rhombohedral Y<sub>3</sub>AlN<sub>4</sub> (R3m)
functional: HISS
computed smallest direct gap: 3.842 eV

Cd3Be2SeTe4 (I-4m2)
functional: CAM-B3LYP
computed smallest direct gap: 4.299 eV

hexagonal RbBeSb (P-6m2), at the lattice parameters of KBeSb
functional: AM05
computed smallest direct gap: 1.350 eV

MgZn2O3 (I4/mmm), -1.6% biaxial strain in the (001) plane
functional: DFT-HSE06
computed smallest direct gap: 4.504 eV
experiment: MgZn2O3 (alloy, P63mc): band gap = 3.99 eV (film, optical transmission)